Calculated properties

r²SCAN predicts that cubic Cs$_{3}$AlF$_{6}$ (+2% uniaxial strain along [111]) has a strain energy of 0.332 meV/atom and a longitudinal stress in uniaxial tension (+) or compression (−) of 0.222 GPa.

rigid-ion Morse (force field) gives Ca1 O6 Sr1 Zr2 (P4/mmm, no. 123) (remark: without LO-TO splitting) a maximum zone-center phonon frequency (no LO-TO splitting) of 920 cm⁻¹.

MEAM (force field) predicts that Fe3 Mn1 (Pm$\bar{3}$m, no. 221) (+1% biaxial strain in the (001) plane) has a strain energy of 0.735 meV/atom and a mean in-plane stress σ$_{∥}$ (positive = tensile) of 0.917 GPa.

LDA predicts that Al3 Ga2 N5 (R3m, no. 160) (remark: doubtful: it includes the strain energy of another functional's geometry) has a formation energy per atom of -1.52 eV/atom.

LDA predicts that Zn2SSe (P3m1) (+1.5% biaxial strain in the (0001) plane) has a low-frequency dielectric constant of 9.5.

PBE+D3 predicts that Cu3 O2 Se1 (P$\bar{6}$m2, no. 187) (remark: doubtful) has a density of states within about 0.4 eV of the Fermi energy of 0.525 states/eV per atom.

r²SCAN+rVV10 predicts that Al1 In1 P2 (P$\bar{4}$m2, no. 115) (-0.5% uniaxial strain along [001]) has a strain energy of 0.112 meV/atom and a longitudinal stress in uniaxial tension (+) or compression (−) of -0.356 GPa.

mBJ predicts that Sr2SnS4 (Ama2) (+2.4% biaxial strain in the (010) plane) has a computed bandgap of 3.34 eV.

GW (G₀W₀@PBE) gives Na1 Nb1 O3 (Pm$\bar{3}$m, no. 221) a computed bandgap of 2.74 eV. Measurements on it find an optical gap of 3.29 eV (cubic, powder, polymerised gel synthesis, UV-visible absorption).

GGA-PBEsol predicts that Ge1 O8 Si2 Sn1 (Pm, no. 6) (-2.25% biaxial strain in the (100) plane, other dimensions held) has a strain energy of 19.66 meV/atom and a mean in-plane stress σ$_{∥}$ (positive = tensile) of -15.19 GPa.

PBE+D3 predicts that hexagonal ZnS (+2.4% biaxial strain in the (0001) plane, other dimensions held) has a strain energy of 10.90 meV/atom and a mean in-plane stress σ$_{∥}$ (positive = tensile) of 4.147 GPa.

LDA gives Al1 As2 Ga1 (Pmn2$_{1}$, no. 31) a computed bandgap of 1.20 eV.

GGA-PBE gives HfSnSe4 (I41/a) a relative total energy (R$\bar{3}$m phase taken as zero) of -43.71 meV/atom.

GW (G₀W₀@PBE) predicts that BiSbSe2Te (R3m) has a computed minimum direct energy gap of 0.381 eV. Measurements on BiSbSe2Te (alloy, R-3m) find a band gap of 0.16 eV (300 K, onset of infrared transmittance).

LDA gives Al1 Ga1 In1 Sb3 (Imm2, no. 44) a formation energy per atom of -0.12 eV/atom.

HSE06@PBE predicts that Ge1 O2 (C2/c, no. 15) has a computed minimum direct energy gap of 5.225 eV. When Ge1 O2 (rutile, P42/mnm) is measured, the optical gap is 5.35 eV (direct-allowed transition).

GGA-PBEsol predicts that an isolated sheet of S6 Ti1 Zr1 has a length of lattice vector a of 3.487 Å, a b of 4.988 Å, a ⟨d$_{NN}$⟩ of 2.296 Å, a vertical distance between the top and bottom atoms of 5.762 Å, a minimum first-shell coordination distance d$_{min}$ of Zr of 2.565 Å and a maximum first-shell Zr–neighbour separation r$_{max}$ of 2.671 Å.

GGA-PBE gives Mo3 Nb1 S6 Se2 (P3m1, no. 156) a density of states within about 0.4 eV of the Fermi energy of 0.198 states/eV per atom.

GGA-PBE gives Bi1 Cd2 (P6/mmm, no. 191) a volume of 26.8 Å3/atom.

optB88-vdW gives Br1 Cl2 Rb3 (P$\bar{3}$m1, no. 164) an elastic Debye temperature θ$_{D}$ of 194.2 K.

SevenNet-l3i5 (machine-learned potential) gives Co5 Fe3 (Amm2, no. 38) (remark: without LO-TO splitting) a maximum zone-center phonon frequency (no LO-TO splitting) of 292 cm⁻¹.

r²SCAN predicts that Br2 O5 Ru2 Sr3 (I4/mmm, no. 139) (+3% biaxial strain in the (001) plane, other dimensions held) has a density of states within about 0.4 eV of the Fermi energy of 0.552 states/eV per atom.

GGA-PBEsol gives an isolated sheet of Sb2 Te3 (+3% biaxial strain in its plane) a computed minimum direct energy gap of 0.794 eV.

GGA-PBEsol predicts that Co1 Pd1 Pt1 Ru1 (Pmmm, no. 47) has a computed bandgap of 0.00 eV.